DFT results

Formula & Space group & System & expt. & Theory & Volume per atom [Å^3/atom] \\
\hline
In$_{5}$AlN$_{3}$P$_{3}$ & P3m1, trigonal & - & - & TM & 19.2 \\
AuCuInGaTe4 & I-4 & - & - & vdW-DF-cx & 30.8 \\
Zr$_{2}$Pd$_{3}$Ag & P4mm, tetragonal & - & - & DFT (r2SCAN) & 17.6 \\
Ti$_{4}$CuZn & P4/mmm, tetragonal & - & - & DFT (PBEsol) & 15.3 \\
BaZnO$_{2}$ & R$\bar{3}$m, rhombohedral & - & BaZnO2 (P3121): volume 17.00 Å³/atom (diffraction) & DFT (PBEsol) & 21.9 \\
Mg2Zn3S3Te2 & R3m & - & - & hybrid DFT (HSE06) & 24.6 \\
YGe3 & Cmcm & -1% uniaxial strain along [010] & - & CHGNet 0.3.0 (machine-learned potential) & 21.1 \\
InAl$_{3}$P$_{2}$Sb$_{2}$ & Cmm2, orthorhombic & - & - & PBE0 & 25.8 \\
La$_{5}$LuIn$_{2}$N$_{2}$ & I4/mmm, tetragonal & - & - & DFT (PBEsol) & 25.0 \\
CuZnAs & P63mc & +1.6% biaxial strain in the (11-20) plane & - & DFT (LDA) & 17.4 \\
Al$_{3}$AsSb$_{2}$ & I$\bar{4}$m2, tetragonal & -2.4% equibiaxial strain in (001) & - & TPSS & 26.9 \\
LuCuO$_{2}$ & P6$_{3}$/mmc, hexagonal & - & - & r2SCAN+D3(BJ)-ATM & 14.4 \\
Hf$_{2}$Zr$_{2}$S$_{3}$Se$_{5}$ & P3m1, trigonal & - & - & HSE06+D3(BJ) & 22.8 \\
Y3Sc2In2N7 & R-3m & - & - & r2SCAN+D3(BJ)-ATM & 13.0 \\
In$_{3}$Ga$_{2}$AsSb$_{4}$ & R3m, rhombohedral & - & - & DFT (PBEsol) & 30.9 \\
MoN & P6$_{3}$/mmc, hexagonal & - & MoN (P63mc): volume 10.01 Å³/atom (diffraction) & BEEF-vdW & 10.2 \\
Zr$_{2}$Al & I4/mcm, tetragonal & - & - & DFT (LDA) & 19.7 \\
PtNi$_{2}$Co$_{3}$ & P4/mmm, tetragonal & - & - & DFT (r2SCAN) & 11.7 \\
WNbGe$_{2}$ & P$\bar{6}$m2, hexagonal & - & - & DFT (PBEsol) & 16.1 \\
Ca$_{3}$BN$_{3}$ & P4/mmm, tetragonal & - & volume 14.78 Å³/atom (diffraction) & HSEsol & 14.3 \\
BaO & P4$_{2}$/mnm, tetragonal & - & - & PET-OMAD-S (machine-learned potential) & 26.8 \\
Zr$_{4}$SiC$_{2}$Sb & P$\bar{6}$m2, hexagonal & - & - & DFT (r2SCAN) & 17.1 \\
Y$_{3}$Ru$_{2}$Au & P4/mmm, tetragonal & - & - & PET-OMAD-S (machine-learned potential) & 20.0 \\
Ba$_{2}$Sr$_{2}$O$_{3}$ & Cmm2, orthorhombic & - & - & LAK & 29.8 \\
Cs$_{2}$AcLaSe$_{4}$ & P2/m, monoclinic & - & - & SevenNet-l3i5 (machine-learned potential) & 38.1 \\
LaBi$_{2}$As & C2/m, monoclinic & - & - & DFT (LDA) & 27.0 \\
RhCu$_{2}$Al$_{4}$ & Cmmm, orthorhombic & - & - & DFT (PBEsol) & 14.2 \\
PtCoO2 & R-3m & - & - & r2SCAN+SOC & 10.2 \\
CaRhP & P6$_{3}$/mmc, hexagonal & - & - & DFT (PBEsol) & 19.1 \\
In2AlGaN3Sb & Pm & - & - & r2SCAN+SOC & 16.9 \\
AuAg$_{2}$Sn & P4/mmm, tetragonal & - & - & DFT (PBEsol) & 18.2 \\
Sc$_{2}$Cd & P6$_{3}$/mmc, hexagonal & - & - & r2SCAN+rVV10 & 22.6 \\